Simulation summary

| Formula | Symmetry | System | Functional | Remark | Result | measured |
|---|---|---|---|---|---|---|
| MoSi2-type Zr2Pd | - | (110) face | r2SCAN meta-GGA | - | surface formation energy 1.84 J m-2 | - |
| yttrium iridium vanadium oxide (Y7IrV8O32) | I-4 | (001) face | r2SCAN meta-GGA | - | surface formation energy 0.50 J m-2 | - |
| ordered In0.125Al0.875N | Cm | - | HSE06 hybrid DFT | - | calculated band gap 4.57 eV | - |
| BiSbS3 | Pnma | - | an optimally tuned hybrid with spin-orbit coupling | - | calculated band gap 1.58 eV | - |
| barium magnesium chloride (BaMg2Cl6) | P-31m | - | r2SCAN+rVV10 | - | cell volume per atom 26.8 Å³ per atom | - |
| M-type LuTaO4 | - | native Lu interstitial (Lu_{i}) | r2SCAN, against HSE06's band edges | - | depth of the donor charge transition level from the CBM 1.04 eV; acceptor energy level EA measured from the top of the valence band 5.12 eV; depth ΔE of the deepest defect level from the closer of Ec and Ev 1.74 eV | - |
| bismuth nickel vanadium oxide (BiNiVO5) | P-1 | - | r2SCAN+U | - | cell volume per atom 13.4 Å³ per atom | - |
| Tb3Dy2S6 | C2/m | - | r2SCAN meta-GGA | - | modulus of rigidity (G) 51 GPa; modulus of elasticity in tension 126 GPa | - |
| Li2SrGeS4 | I-42m | - | the study of doping limits (r2SCAN, against HSE06's band edges) | - | upper limit of the Fermi level under n-type doping, measured down from the CBM 0.68 eV | - |
| Ag2ZnSiSe3S | Cm | - | HSE06+D3 | - | calculated band gap 1.67 eV | - |
| intermetallic ZrAu | P4/mmm | (101) face | r2SCAN+rVV10 | - | E_vac − EF 4.22 eV | - |
| dysprosium nickel phosphide (DyNi4P3) | P4/mmm | (102) face | r2SCAN meta-GGA | - | ΔE_ads of undissociated CH4 at the r²SCAN level -0.21 eV | - |
| intermetallic MoPd7 | C2/m | - | r2SCAN meta-GGA | - | heat of formation -0.08 eV atom⁻¹ | - |
| K4OBr2 | I4/mmm | - | HSE06 hybrid DFT | - | calculated band gap 2.20 eV | - |
| niobium technetium carbide (Nb2Tc2C3) | C2/m | - | r2SCAN meta-GGA | - | calculated band gap 0.00 eV | - |
| GaAl4Sb5 | Imm2 | - | derived from HSE06, and from the study of doping limits (r2SCAN, against HSE06's band edges) | - | width of the Fermi-level window between the doping limits 2.13 eV | - |
| sodium copper selenide (NaCuSe) | P4/nmm | - | r2SCAN+rVV10 | - | calculated band gap 0.60 eV | - |
| barium gallium selenide (Ba5Ga4Se10) | Fmm2 | - | r2SCAN meta-GGA | - | bulk modulus B 34 GPa | - |
| zirconium gallium oxide (Zr3GaO) | Cmcm | He interstitial (He_{i}) | r2SCAN meta-GGA | - | He–host binding energy for a single guest atom -2.82 eV; change in cell volume induced by one extra helium atom 5.4 Å^3; total magnetic moment of the cell with one extra He atom relative to the pristine cell 0.00 μ_B | - |
| hcp Hf | P63/mmc | dilute Nb solute | r2SCAN meta-GGA | - | enthalpy of solution of Nb substituting for Hf 0.59 eV; ΔH_sol(Nb on Hf site) at saturation 0.59 eV; Nb_Hf defect relaxation volume ΔV_rel -4.1 Å^3 | - |
| AgGaTe2 | I-42d | - | r2SCAN+rVV10 | - | cell volume per atom 30.1 Å³ per atom | volume 29.51 Å³/atom (diffraction) |
| Sc17B36Te | R-3m | - | r2SCAN meta-GGA | - | net magnetization 0.00 μ_B/atom | - |
| intermetallic BaIrGa3 | Cmcm | (110) face, slab: large | RPBE | - | RPBE adsorption energy of H -0.249 eV; RPBE adsorption energy of CO -1.24 eV; H adsorption energy minus CO adsorption energy (RPBE) 0.99 eV | - |
| LiNiRuSi | F-43m | (110) surface | RPBE | on (110), with the saddle 0.06 eV below the gas | dissociative adsorption barrier of gas-phase H2O (RPBE) 0.00 eV | - |